Task: estimate the r2SCAN meta-GGA result for monoclinic Na2 Sb1 Te4 Y1 (P2/m).
Answer: θ$_{D}$ from elastic constants 206.5 K

Task: estimate the PBEsol+D3 result for tetragonal Mg2 N4 Si1 Sn1 (I$\bar{4}$).
Answer: θ$_{D}$ from elastic constants 580.9 K

Q: What does DFT (PBEsol) give for orthorhombic Ag1 Ga1 Ni4 (Cmmm)?
A: The θ$_{D}$ from elastic constants is 374.4 K.

Q: What does r2SCAN meta-GGA give for monoclinic Au1 Ta2 (C2/m)?
A: The θ$_{D}$ from elastic constants is 243.9 K.

Q: What does r2SCAN meta-GGA give for tetragonal Al1 Au1 Se4 Sn1 (I$\bar{4}$)?
A: The θ$_{D}$ from elastic constants is 170.1 K.

Q: What does r2SCAN meta-GGA give for CaLaPt2Si4 (Amm2) (on the lattice of CaLaNi2Si4)?
A: The θ$_{D}$ from elastic constants is 370.1 K.

Q: What does DFT (PBEsol) give for monoclinic Cd4 Cu2 La3 (C2/m)?
A: The θ$_{D}$ from elastic constants is 200.1 K.

Task: estimate the r2SCAN meta-GGA result for monoclinic Ni1 S4 Ti2 (C2/m).
Answer: θ$_{D}$ from elastic constants 483.9 K

Task: estimate the SevenNet-l3i5 (machine-learned potential) result for hexagonal Ag1 As1 Ca1 (P$\bar{6}$m2).
Answer: θ$_{D}$ from elastic constants 200.8 K
Measurements on Ag1 As1 Ca1 (P-62m) find a Debye temperature of 278 K (single crystal, calorimetric, low-temperature Cp/T fit with T^3 and T^5 terms).

Q: What does DFT (PBEsol) give for tetragonal As1 Li2 S4 Tl1 (I$\bar{4}$2m)?
A: The θ$_{D}$ from elastic constants is 224.3 K.

Task: estimate the r2SCAN meta-GGA result for trigonal Br6 Hg1 Sb1 Tl1 (P312).
Answer: θ$_{D}$ from elastic constants 91.03 K

Q: What does DFT (PBEsol) give for tetragonal Hg1 Li2 Se4 Si1 (I$\bar{4}$2m)?
A: The θ$_{D}$ from elastic constants is 197.2 K.